## Eu2Zn2Sb2O [P-4m2]
DFT-PBE results
formation energy per atom: -1.06 eV/atom

## K5Co2Fe3O10 [I-42d]
r2SCAN+U results
magnetic moment per atom: 0.00 Bohr magnetons per atom

## AcPd2As2 [I4/mmm]
DFT (r2SCAN) results
formation energy per atom: -0.97 eV/atom

## BaCr2Bi2 [I4/mmm]
r2SCAN+rVV10 results
maximum local moment m_max: 3.77 Bohr magnetons
saturation magnetisation μ_0M_s: 0.00 T
absolute value of the spin polarization at E_F: 0.0 %
E(lowest non-FM order) − E(FM): -27 meV per magnetic atom

## Zr2Cu2Pb [P4/mbm]
DFT (r2SCAN) results
modulus of rigidity: 60 GPa
Young modulus: 154 GPa

## Ca3AsN [Pnma]
r2SCAN+rVV10 results
mean atomic volume: 21.1 Å^3/atom
measured: volume = 21.59 Å³/atom (diffraction)

## FeOCl-type hafnium nitride bromide
hybrid DFT (HSE06) results
magnetic moment per atom: 0.00 Bohr magnetons per atom

## manganese monogermanide [P4/mmm]
DFT (r2SCAN) results
formation energy per atom: -0.03 eV/atom

## Cs2SF6 [Pc]
hybrid DFT (HSE06) results
calculated E_g: 6.59 eV

## Cs2OsCdH6 [Fm-3m]
DFT (r2SCAN) results
formation energy per atom: 0.03 eV/atom

## Li3Sc3Ni2Sn3 [P3m1]
DFT (r2SCAN) results
formation energy per atom: -0.55 eV/atom

## Rb2GaH3 [P-3m1]
HSEsol results
calculated E_g: 1.46 eV

## TaMoOsP2 [P63mc]
DFT-PBE results
mean atomic volume: 15.0 Å^3/atom

## InTaF6 [Fm-3m]
DFT (r2SCAN) results
mean atomic volume: 25.7 Å^3/atom

## FrBaCl3 [I4/mcm]
r2SCAN+rVV10 results
mean atomic volume: 39.6 Å^3/atom

## RbY2AsS2 [P-3m1]
r2SCAN+rVV10 results
weight loss as sulfur in the first decomposition step: 2.4 %

## CrAlSi2 [P42/mnm]
DFT (r2SCAN) results
K_0: 130 GPa

## Tm6AuSiN2 [Fm-3m]
DFT (r2SCAN) results
formation energy per atom: -1.21 eV/atom

## LiCuMnO4 [Imma]
r2SCAN+U results
formation energy per atom: -1.61 eV/atom

## dimagnesium stannide [P-62m]
DFT-PBE results
formation energy per atom: -0.12 eV/atom
measured: Mg2Sn (Fm-3m): formation enthalpy = -76.57 kJ/mol

## EuI2 [P21/c]
r2SCAN+rVV10 results
K_0: 19 GPa

## FeRuO4 [Cmmm]
r2SCAN+U results
maximum local moment m_max: 3.87 Bohr magnetons
saturation magnetisation μ_0M_s: 0.39 T
absolute value of the spin polarization at E_F: 9 %

## La2Ir5B4 [Fmmm]
DFT-PBE results
mean atomic volume: 14.6 Å^3/atom

## CsNaSnO3 [Cmcm]
DFT (r2SCAN) results
mean atomic volume: 17.2 Å^3/atom